Calculated properties

Q: What does r²SCANh give for In4(P2S6)3 (P21/c)?
A: The calculated band-gap energy is 2.53 eV.

Q: What does r²SCAN-L give for α-Cd3P2 (P42/nmc)?
A: The calculated band-gap energy is 0.16 eV.
In experiments on it, the band gap is 0.55 eV (bulk).

Q: What does vdW-DF3-opt2 give for scheelite lithium yttrium fluoride?
A: The calculated band-gap energy is 7.95 eV.
Experimentally, it has a band gap of 10.48 eV.

Task: estimate the BLYP result for tetragonal SnF4 (tin tetrafluoride) (I4/mmm).
Answer: calculated band-gap energy 3.22 eV

Task: estimate the PBE0 result for MgNb2O6 (Pbcn).
Answer: calculated band-gap energy 6.07 eV
When it is measured, the optical gap is 4.2 eV (single crystal, 15 K, optical absorption edge).

Q: What does HSE06, corrected for spin-orbit coupling give for Sb2O3 (Fd-3m)?
A: The calculated band-gap energy is 4.44 eV.
In experiments on it, the optical gap is 4.0 eV (roughly, for indirect transitions, at an unstated temperature, by optical measurements).

Task: estimate the G₀W₀@r²SCAN+U result for spinel cadmium thiochromite (on the r2SCAN structure).
Answer: calculated band-gap energy 2.36 eV
Experiment gives CdCr2S4 (Fd-3m) an optical gap of 1.6 eV (spinel, 298 K).

Task: estimate the HSEsol result for monoclinic Ti3O5(OH)2 (trititanic acid) (C2/m).
Answer: calculated band-gap energy 4.88 eV
In the lab, Ti3O5(OH)2 (layered trititanate, C2/m) shows a band gap of 3.65 eV (nanostructure, UV-vis diffuse reflectance).

Q: What does HSE06+D3 give for alpha-BeCl2 (Ibam)?
A: The calculated band-gap energy is 7.88 eV.

Task: estimate the LAK result for α-tin(II) selenide (Pnma).
Answer: calculated band-gap energy 1.54 eV
Experimentally, SnSe (Pnma) has a band gap of 0.9 eV (orthorhombic GeS type).

Q: What does r²SCAN0 give for wulfenite (lead(II) molybdate) (I41/a) (on the r2SCAN structure)?
A: The calculated band-gap energy is 4.69 eV.

Task: estimate the r²SCANh result for barium gadolinium niobate double perovskite (I4/m).
Answer: calculated band-gap energy 4.35 eV

Task: estimate the rev-vdW-DF2 result for pyrite-type silicon diarsenide (Pa-3).
Answer: calculated band-gap energy 0.00 eV

Task: estimate the HSE result for hexagonal BaMnO3 (barium manganese trioxide) (P63mc).
Answer: calculated band-gap energy 3.97 eV

Q: What does DD-RSH-CAM with spin-orbit coupling give for rhombohedral Tl3AsSe3 (thallium arsenic selenide) (R3m) (on the r2SCAN+rVV10 structure)?
A: The calculated band-gap energy is 0.90 eV.
Experimentally, Tl3AsSe3 (R3m) has a band gap of 1.3 eV.

Task: estimate the HSE result for cubic germanium monotelluride.
Answer: calculated band-gap energy 0.44 eV
Experimentally, GeTe (amorphous) has an optical gap of 0.7 eV (298 K, Tauc extrapolation, optical absorption).